Calculated properties

## ordered Mo0.75W0.25N2 (space group P-6m2)
hybrid DFT (HSE06) results
formation energy per atom: -0.29 eV per atom

## 10H-ZnS (space group P6_3mc), (11-20) plane strained biaxially by -1.5%
DFT (PBEsol) results
calculated energy gap: 2.13 eV
measured: unstrained ZnS (β, F-43m): band gap = 3.6 eV (0 K)

## Zn3HgW2O8 (space group P1)
MACE-MPA-0+D3(BJ) (machine-learned potential) results
volume per atom: 14.6 Å³ per atom

## Al3NPAs (space group Cm)
hybrid DFT (HSE06) results
calculated energy gap: 0.77 eV

## MgCdZn2O4 (space group R3m)
hybrid DFT (HSE06) results
calculated lowest direct bandgap: 1.846 eV

## ReFe2In (space group Fm-3m), using the MnFe2In cell parameters
DFT (r2SCAN) results
remark: doubtful
magnetic moment per atom: 1.47 Bohr magnetons per atom

## Ca3CdF8 (space group Pm-3m)
DFT (r2SCAN) results
crystal density: 3.994 g/cc
mean NN distance: 2.348 Å
a-axis length: 5.428 Å
mean separation ⟨d⟩ between calcium and its 8 closest neighbors: 2.351 Å
mean separation ⟨d⟩ between cadmium and its 8 closest neighbors: 2.347 Å

## AuAgIn (space group P4/nmm)
DFT (PBEsol) results
bulk modulus B: 100 GPa

## NaAgAl2S2Te2 (space group C2)
DFT (r2SCAN) results
mean separation ⟨d⟩ between silver and its 4 closest neighbors: 2.763 Å
mean separation ⟨d⟩ between sodium and its 4 closest neighbors: 2.916 Å

## Sr2AuSi (space group Amm2)
LAK results
calculated energy gap: 0.00 eV

## Sb2O5 (space group Fdd2), (001) plane strained biaxially by +1%
DFT (PBEsol) results
E_strained − E_unstrained: 0.786 meV/atom

## tI16-B2CO, at 10 GPa
DFT (PBEsol) results
remark: without LO-TO splitting
ω_max(Γ): 1246 cm-1

## Rb2Na3LiH6 (space group C2)
DFT (r2SCAN) results
volume per atom: 17.1 Å³ per atom

## D022 MoNi3 (space group I4/mmm)
LDA+SOC results
electronic density of states near the Fermi level (within about 0.2 eV): 0.759 states/eV per atom

## zinc-blende BN, [001] axis strained uniaxially by +3.6%
PBEsol+D3 results
minimum optical phonon frequency ω_min at the Γ point (imaginary modes negative): 1040 cm-1

## CuAu2AsS4 (space group I-42m)
r²SCAN+SOC results
volume per atom: 20.6 Å³ per atom

## yavapaiite-type BaGeP2O8 (space group C2/m)
DFT-LDA results
volume per atom: 12.3 Å³ per atom
measured: volume = 12.95 Å³/atom (293 K, diffraction)

## AuAgZnIn (space group F-43m)
hybrid DFT (HSE06) results
minimum optical phonon frequency ω_min at the Γ point (imaginary modes negative): 77.29 cm-1

## TiMoRu (space group P4/nmm)
HSE12s results
volume per atom: 14.7 Å³ per atom

## Mg4STe3 (space group Cm), -2% biaxial strain in the (001) plane
PBEsol+D3(BJ) results
volume per atom: 28.8 Å³ per atom

## La2Zn3 (space group P-3m1)
DFT (r2SCAN) results
formation energy per atom: -0.22 eV per atom

## Mg2RhAlIn2 (space group C2/m)
DFT (r2SCAN) results
remark: doubtful: the cell and its end members may not have kept one structure
ΔE_mix vs. R-3m Mg2RhAl3 and R-3m Mg2RhIn3: 21.90 meV/atom

## Ga4AlAsSb4 (space group R3m)
rev-vdW-DF2 results
calculated energy gap: 0.00 eV

## V8CrW3 (space group C2/m)
HSE12s results
volume per atom: 13.6 Å³ per atom